First-principles data

When ScZn2Al3 (P6/mmm, no. 191) is calculated with DFT-PBEsol, the C33 is 172.2 GPa, the C44 is 26.10 GPa, the Voigt-Reuss-Hill Poisson ratio ν_VRH is 0.342, the polycrystalline longitudinal elastic wave velocity vl is 5.410 km/s, the polycrystalline transverse sound velocity is 2.654 km/s and the Debye temperature (elastic) is 345.3 K.
When TiMo3Ru4 (P-6m2, no. 187) is calculated with DFT-HSE06, the density of states within about 0.2 eV of the Fermi energy is 0.753 states/eV per atom.
We ran TASK on Rb2NaInBr4 (P2/m, no. 10) and found that its average electron effective mass is 0.80 m_0.
Experimentally, unstrained WSe2 (2H, P63/mmc) has a band gap of 1.2 eV. When 2H-tungsten diselenide (under +5.4% shear between [11-20] and [0001]) is calculated with GFN1-xTB (tight binding), the theoretical energy band gap is 1.32 eV.
We ran DFT-r2SCAN on In2B3P5 (Imm2, no. 44) (cell parameters taken from Ga2B3P5) and found that its average distance from each atom to its closest neighbor is 2.017 Å and its mean distance d_avg of the 4 nearest atoms from the In site is 2.407 Å.
When unstrained LiO (P63/mmc) is measured, the optical gap is 3.0 eV (powder, 295 K, UV/Vis diffuse reflectance). We ran DFT-r2SCAN on lithium peroxide (P42/mnm, no. 136) (-3% (001) biaxial strain) and found that its theoretical energy band gap is 3.77 eV.
We ran WC on ZrV2B6 (P6/mmm, no. 191) and found that its atomic volume is 8.6 Å^3/atom.
When ZrMoSe3Te (P3m1, no. 156) (+1% biaxial strain in (0001), no Poisson relaxation) is calculated with DFT (LDA), the theoretical energy band gap is 0.00 eV.
When MgHg3RhNi (C2/m, no. 12) is calculated with DFT-r2SCAN, the B0 is 93 GPa.
We ran r2SCANh on LaLuCu2O2Se2 (P4mm) and found that its theoretical direct band gap is 2.163 eV.
When HgPb2ICl3 (Cm, no. 8) is calculated with DFT-HSE06, the theoretical energy band gap is 2.36 eV.
When PbSi7C2Ge6 (Imm2, no. 44) (+1.6% [001] uniaxial strain) is calculated with DFT-r2SCAN, the density of states within about 0.4 eV of the Fermi energy is 0.192 states/eV per atom, the total energy per atom referenced to zero strain is 1.326 meV atom⁻¹ and the applied uniaxial stress (σ > 0 for tension) is 1.481 GPa.
We ran DFT-r2SCAN on Sn3NO4F3 (R3, no. 146) (remark: doubtful: two programs disagree under PBEsol) and found that its atomic volume is 17.5 Å^3/atom.
When TaAg3 (P-6m2, no. 187) is calculated with DFT-PBEsol, the density of states within about 0.2 eV of the Fermi energy is 0.476 states/eV per atom, the ⟨vF⟩ is 6.368 10⁵ m/s, the isotropically averaged Drude plasma energy is 6.050 eV, the intraband plasma energy for polarisation parallel to the basal plane is 6.828 eV, the ωp ∥ c is 4.069 eV and the ⟨ρλ⟩ (orientational average) is 10.86 10⁻¹⁶ Ω m².
We ran DFT-r2SCAN on CsAcSeTe (R3m) and found that its harmonic mean of the directional hole effective masses is 0.624 m_0.
When LaPt2Al2 (P4/mmm, no. 123) is calculated with MACE-MPA-0 (machine-learned potential), the ΔEf is -1.04 eV/atom.
When nickel germanide (P213, no. 198) (cell parameters taken from NiSi) is calculated with AM05, the density of states within about 0.2 eV of the Fermi energy is 0.340 states/eV per atom.
We ran Stillinger-Weber (force field) on ZnCd2Se3 (P3m1, no. 156) (uniaxially strained by -3% along [0001], zero transverse strain) (remark: without LO-TO splitting) and found that its highest-frequency Γ mode without LO–TO splitting is 324 cm^-1.
We ran GLLB-SC on SrCaS2 (R-3m) and found that its harmonic mean of the directional hole effective masses is 0.642 m_0.
When Ni4MnGe3 (Im-3m) is calculated with DFT-r2SCAN (remark: not the ground state), the ΔEf is -0.13 eV/atom.
When Al2GeS (I-42d) is calculated with mBJ (remark: doubtful), the harmonic mean of the directional hole effective masses is 0.643 m_0.
We ran r2SCAN+D3(BJ)-ATM+SOC on Rb2ScInI2Br4 (P-1, no. 2) and found that its atomic volume is 38.4 Å^3/atom.
When La2AsSe (P4/mmm, no. 123) is calculated with DFT (LDA), the minimum optical phonon frequency ω_min at the Γ point (imaginary modes negative) is 77.15 cm^-1.
When zinc telluride (P6422, no. 181) (+2.4% (11-20) biaxial strain) is calculated with WC, the minimum optical phonon frequency ω_min at the Γ point (imaginary modes negative) is 34.02 cm^-1.
When ordered Mg0.5Zn0.5Te (P-4m2, no. 115) is calculated with r2SCAN+D4, the static k value is 8.8.
We ran DFT (LDA) on RhIr2Al3 (P4/mmm, no. 123) (cell parameters taken from RhNi2Al3) and found that its density of states within about 0.2 eV of the Fermi energy is 0.183 states/eV per atom.
When TaZn3 (P4/mmm, no. 123) is calculated with DFT-HSE06, the minimum optical phonon frequency ω_min at the Γ point (imaginary modes negative) is 104.5 cm^-1.
We ran PET-OMat-S (machine-learned potential) on ordered InP0.25As0.75 (Pmm2, no. 25) and found that its ΔEf is -0.23 eV/atom.
When tantala (C2/m, no. 12) (P = 6 GPa) is calculated with DFT-r2SCAN (remark: without LO-TO splitting), the highest-frequency Γ mode without LO–TO splitting is 1013 cm^-1.
When MgY2GeO6 (R-3, no. 148) is calculated with SevenNet-l3i5 (machine-learned potential), the VRH shear modulus G is 54.92 GPa, the Hill-averaged Young's modulus is 143.6 GPa, the C11 is 252.1 GPa, the C12 is 116.9 GPa, the C13 is 46.38 GPa and the C33 is 213.7 GPa.
When LuZrGe (P4/nmm, no. 129) is calculated with DFT-PBEsol, the density of states within about 0.2 eV of the Fermi energy is 0.706 states/eV per atom, the VRH shear modulus G is 47.35 GPa, the Hill-averaged Young's modulus is 121.4 GPa, the C11 is 130.1 GPa, the C12 is 82.33 GPa and the C13 is 52.15 GPa.
When RuCu2Al (F-43m, no. 216) is calculated with DFT-HSE06, the density of states within about 0.2 eV of the Fermi energy is 0.228 states/eV per atom, the ⟨vF⟩ is 7.606 10⁵ m/s, the VRH shear modulus G is 68.30 GPa, the Hill-averaged Young's modulus is 181.5 GPa, the C11 is 218.8 GPa and the C12 is 155.3 GPa.